compound	symmetry	case	experimental value	theory	remark	highest zone-center phonon [cm⁻¹]
Cu2CdSnS2Te2	Fmm2	-	-	PET-OMat-S (machine-learned potential)	without LO-TO splitting	272
rhombohedral CdHg$_{2}$Zn$_{2}$Se$_{5}$	R3m	-	-	Stillinger-Weber (force field)	without LO-TO splitting	319
cubic Mg$_{6}$TiO$_{8}$	Fm$\bar{3}$m	+0.75% uniaxial strain along [001]	-	SevenNet-0 (machine-learned potential)	without LO-TO splitting	612
tetragonal ordered GaP$_{0.2}$As$_{0.8}$	I$\bar{4}$m2	-0.8% biaxial strain in the (001) plane	-	PET-MAD-S 1.6 (machine-learned potential)	without LO-TO splitting	353
tetragonal Ti$_{5}$MoCo$_{4}$	P4/mmm	-1.5% biaxial strain in the (110) plane	-	EAM (force field)	without LO-TO splitting	294
rhombohedral cadmium metastannate	-	-1.2% biaxial strain in the (10-10) plane	-	DFT-PBEsol	without LO-TO splitting	606
S	Cmme	at 0.5 GPa	S (orthorhombic (rhombic), Fddd) at ambient pressure: highest zone-centre phonon 473 cm⁻¹ (polycrystal, 300 K, Raman-active Ag internal mode, Raman scattering)	PET-OMat-S+D3(BJ) (machine-learned potential)	doubtful: it relaxed to a cell whose proportions differ from the given one's by over 8%; without LO-TO splitting	737
tetragonal MoCu$_{4}$Al$_{3}$	P4/mmm	on the lattice of MoRu4Al3	-	DFT-PBEsol	without LO-TO splitting	311
rhombohedral Ca$_{2}$LaTaO$_{6}$	R$\bar{3}$	on the lattice of Sr2LaTaO6	-	GAM	without LO-TO splitting	674
monoclinic ordered Si$_{1.5}$Ge$_{0.5}$C$_{3}$	Cm	-1.5% biaxial strain in the (100) plane	-	DFT-HSE06	without LO-TO splitting	1016
rhombohedral CIN	R3m	at 1 GPa	CIN (R3m) at ambient pressure: highest zone-centre phonon 2172 cm⁻¹ (78 K, Raman)	HSE06+D3	without LO-TO splitting	2310
rhombohedral NiSnF$_{6}$	R$\bar{3}$	at 5 GPa	-	DFT-HSE06	without LO-TO splitting	636
triclinic AgAlCl$_{3}$Br	P1	on the lattice of AgGaCl3Br	-	DFT-PBEsol	without LO-TO splitting	472
Ga2AlBSb4	I-42m	-	-	PET-OMAD-S (machine-learned potential)	without LO-TO splitting	510
CaMgSi	P4/nmm	-	-	DFT-PBEsol	without LO-TO splitting	314
rhombohedral Mg$_{5}$S$_{2}$Se$_{2}$Te	R3m	-	-	PET-MAD-S 1.6 (machine-learned potential)	without LO-TO splitting	390